Simulation summary

Q: What does MACE-MPA-0 (machine-learned potential) give for Fe3CoSn8 (P422)?
A: The ΔHf is 0.01 eV atom⁻¹.

Q: What does optB88-vdW give for RbK2Cu3Cl6 (C2/m)?
A: The highest Γ-point phonon frequency of the simulation cell is 392.3 1/cm and the energy of mixing ΔE_mix (reference states: KCuCl2 and RbCuCl2, both in space group R-3m) is 0.401 meV atom⁻¹.

Q: What does HSE06 give for BAl2P2As (I-4m2)?
A: The calculated minimum vertical band gap is 1.637 eV.

Q: What does PET-OMat-S (machine-learned potential) give for AuBiS2 (R-3m) ((0001) in-plane biaxial strain of +1.5%, no out-of-plane cell relaxation)?
A: The lowest Γ-point phonon frequency excluding acoustic modes (imaginary reported as negative) is 36.79 1/cm.

Q: What does r²SCAN+D3(BJ) give for γ-InSe (R3m) (+1.2% isotropic strain within the (0001) plane) (remark: without LO-TO splitting)?
A: The ω_max(Γ) is 224 1/cm.
Experiment gives unstrained InSe (γ (3R), R3m) a highest zone-centre phonon of 225 cm⁻¹ (single crystal, A1 nonpolar mode, Raman scattering).

Task: estimate the HSE06 result for ordered AlSiTe0.5S0.5 (P2/m).
Answer: calculated band gap 1.65 eV

Q: What does HSE06 give for Ta2NbWRu2 (Cmmm) (at p = 5 GPa)?
A: The DOS within ~0.2 eV of EF is 0.372 states/eV per atom.

Task: estimate the r2SCAN result for LiAgCu (Imm2) (on the lattice of AuAgCu).
Answer: calculated band gap 0.00 eV

Q: What does optPBE-vdW give for B1 BaTe?
A: The calculated band gap is 1.70 eV.

Q: What does PBEsol give for PtAg2Cu (Cmmm) (on the lattice of PtPd2Cu)?
A: The electron-phonon mass enhancement parameter λ is 0.119 and the electron mean free path (EMFP) at 300 K is 36.42 nm.

Q: What does vdW-DF3-opt2 give for HfSnPtSe6 (R3) (-1.2% biaxial strain in the (0001) plane)?
A: The volume per atom is 24.3 Å³ per atom.

Task: estimate the PBEsol result for La2ZnCd (Pmm2).
Answer: volume per atom 26.0 Å³ per atom

Q: What does SevenNet-l3i5 (machine-learned potential) give for PtAu3 (C2/m) (remark: without LO-TO splitting)?
A: The ω_max(Γ) is 130 1/cm.

Task: estimate the BLYP result for FeAuNi (I4mm).
Answer: total magnetic moment per atom 1.12 Bohr magnetons per atom

Q: What does HSE06+BSE give for RbLiWO4 (I-4)?
A: The binding energy of the first direct exciton is 2.660 eV, the photon energy of the first optically allowed exciton resonance is 3.986 eV and the n_BSE(589 nm) is 1.693.

Q: What does PET-OMAD-S+D3(BJ) (machine-learned potential) give for hexagonal CrSi2 (uniaxially strained by -2.4% along [0001])?
A: The direction-averaged lattice contribution to the thermal conductivity at 300 K is 30.59 W m-1 K-1, the κph(300 K) perpendicular to the c axis is 27.80 W m-1 K-1, the lattice thermal conductivity in the c direction at 300 K is 36.15 W m-1 K-1 and the lattice thermal conductivity (κxx + κyy + κzz)/3 at 300 K with one isotope per element is 31.93 W m-1 K-1.
In experiments on unstrained CrSi2 (P6222), the thermal conductivity is 10.6 W/(m K) (293 K), the thermal conductivity is 10.5 W/(m K) (single crystal, in the basal plane, 300 K, less the electrons' part) and the thermal conductivity is 14.5 W/(m K) (single crystal, along c, 300 K, less the electrons' part).

Task: estimate the PET-MAD-S 1.6 (machine-learned potential) result for In3B2As4Sb (R3m).
Answer: ΔHf 0.15 eV atom⁻¹

Task: estimate the HSE06 result for AlNbO4 (F-43m).
Answer: volume per atom 23.4 Å³ per atom

Q: What does optPBE-vdW give for SrRh2Zn (R-3m)?
A: The ΔHf is -0.33 eV atom⁻¹.

Task: estimate the MS2 result for CaPtGaAl2 (I4mm).
Answer: calculated band gap 0.00 eV

Q: What does LDA give for ordered Mg0.25Zn0.75Te0.5S0.25Se0.25 (Amm2)?
A: The electron band mass is 0.11 m₀.

Q: What does HSE06 give for Cs2AcLaTeS3 (Pm) (with the lattice vectors of Cs2AcLaSeS3)?
A: The calculated band gap is 2.61 eV.

Q: What does PBEsol+SOC give for Co3Ga2Ge (Cmmm)?
A: The total magnetic moment per atom is 0.24 Bohr magnetons per atom.

Task: estimate the HSE06 result for LaY3Sb2Se2 (Pm) (-1.5% biaxial strain in the (100) plane).
Answer: volume per atom 27.4 Å³ per atom

Q: What does PET-MAD-S 1.6+D3(BJ) (machine-learned potential) give for Zn4SeSPo2 (I-4)?
A: The C44 is 32.43 GPa, the Poisson's ratio (Voigt–Reuss–Hill average) is 0.315, the longitudinal sound speed in the polycrystalline material is 3.660 km s⁻¹, the vt (polycrystal) is 1.903 km s⁻¹ and the Debye temperature derived from elastic moduli is 215.8 K.

Task: estimate the r²SCAN+SOC result for MgZnInSn (P3m1).
Answer: DOS within ~0.2 eV of EF 0.375 states/eV per atom and Fermi-surface average of vF 8.969 10⁵ m/s

Task: estimate the BEEF-vdW result for Al4N2AsSb (Pmm2).
Answer: ΔHf -0.41 eV atom⁻¹

Q: What does MACE-MPA-0+D3(BJ) (machine-learned potential) give for ordered CoPSe0.25S0.75 (R3) (-1.2% isotropic strain within the (10-10) plane)?
A: The elastic strain energy is 4.239 meV atom⁻¹ and the average in-plane stress (σxx + σyy)/2 (tensile > 0) is -4.289 GPa.

Q: What does AM05 give for AlB2As3 (I-4m2) (at p = 10 GPa)?
A: The calculated band gap is 0.55 eV.

Q: What does r2SCAN give for awaruite (Ni3Fe) (-1.2% isotropic strain within the (001) plane)?
A: The volume per atom is 10.7 Å³ per atom.
In the lab, unstrained Ni3Fe (Pm-3m) shows a volume of 11.14 Å³/atom (diffraction).

Q: What does HSE06 give for ordered GaMo0.5W0.5O4F (P-4m2) (uniaxially strained by -1.6% along [100])?
A: The calculated minimum vertical band gap is 4.975 eV, the elastic strain energy is 1.634 meV atom⁻¹ and the uniaxial stress (tension positive) is -2.469 GPa.

Task: estimate the HSE06 result for Ag2CdGeTe4 (I-4).
Answer: calculated band gap 0.84 eV